Computed values

crystal  symmetry  system  expt.  method  remark  result
α-Bi2O3  P21/c  +2% uniaxial strain along [100]  unstrained Bi2O3 (β, tetragonal, P-421c): band gap 2.58 eV  HSE06  -  calculated smallest direct gap 3.558 eV
xenon(II) fluoride  #139  -  -  HSE06+BSE  -  binding energy of the lowest direct exciton 3.481 eV; energy of the lowest bright exciton 2.783 eV
Ti3Pd4  #139  -  -  EAM (force field)  doubtful: the cell is unstable against strain in DFT  bulk modulus 143 GPa
FeCoSi  #62  (010) in-plane biaxial strain of +2.4%  -  MACE-MPA-0 (machine-learned potential)  -  volume 11.3 Å³ per atom
Pb4Ga4GeS12  #114  (001) in-plane biaxial strain of +3.6%  unstrained Pb4Ga4GeS12 (P-421c): band gap 2.35 eV (optical spectrum)  DD-PBE0  -  calculated smallest direct gap 3.438 eV
ZrTiO4  I41md  at 12 GPa  -  PBEsol  -  change in volume -4.950 %
Mg4HfSiO8  #156  -  -  PBEsol  -  energy of formation -2.80 eV per atom
Fe5Pt4Ni  #123  [001] axis strained uniaxially by -1.5%  -  r²SCAN  -  density of states within about 0.2 eV of the Fermi level 0.682 states/eV per atom; spin polarisation near the Fermi level -60.87 %; largest spin moment on one atom 3.273 μB; uniaxial stress, positive in tension -2.666 GPa
LaH2Br  #166  +0.75% shear, axes [11-20] and [0001]  -  rev-vdW-DF2  -  hole mass (harmonic mean over directions) 0.606 m_e; energy relative to the unstrained cell 0.033 meV/atom; shear stress 0.081 GPa
HfTi2PdNi3As4  Pm  -  -  PBEsol  without LO-TO splitting  top optical phonon 314 cm⁻¹
Au2SiSe3  #9  -  -  LDA  -  mean electron mass 0.43 electron masses
LaTi2FeO6  #146  -  -  PET-OMat-S (machine-learned potential)  without LO-TO splitting  top optical phonon 609 cm⁻¹
Ba3W2O9  R-3m  -  -  DSH  -  calculated band gap 5.03 eV
Ti4CoGa3  #123  -  -  RPA@PBEsol  doubtful: it includes the strain energy of another functional's geometry  energy of formation -0.44 eV per atom
GePb8C  #160  -  -  MS2  -  density of states within about 0.2 eV of the Fermi level 0.347 states/eV per atom
MnFe3Co2Pd2  #38  P = 15 GPa  -  PBEsol  doubtful  volume 11.1 Å³ per atom
RuCo4Al5  #65  (001) in-plane biaxial strain of -0.8%  -  PBEsol  -  density of states within about 0.2 eV of the Fermi level 0.311 states/eV per atom; energy relative to the unstrained cell 1.890 meV/atom; mean in-plane stress, positive in tension -3.031 GPa
MoWPt4Si6  #6  -  -  rSCAN  -  density of states within about 0.4 eV of the Fermi level 0.203 states/eV per atom
In2Al2BP5  #8  (010) in-plane biaxial strain of +1.2%  -  PBEsol  -  volume 20.4 Å³ per atom
SrMg5Sn2O  #8  -  -  LDA  doubtful: it includes the strain energy of another functional's geometry  energy of formation -0.77 eV per atom
YNbSe4  #88  -  -  HSE06  -  density 5.256 g/cm³; mean distance to the nearest neighbour 2.499 Å; lattice constant a 6.559 Å; lattice constant c 14.62 Å; mean distance from the Se site to its first shell of neighbours 2.408 Å
Mg2AlTaO6  #146  -  -  PBEsol  -  volume 10.1 Å³ per atom
LaIr2Zn2  #139  +5.4% shear, axes [100] and [001]  -  mBEEF  -  density of states within about 0.2 eV of the Fermi level 0.442 states/eV per atom
ZrSnSe2Te2  #164  -  -  rev-vdW-DF2  -  volume 28.6 Å³ per atom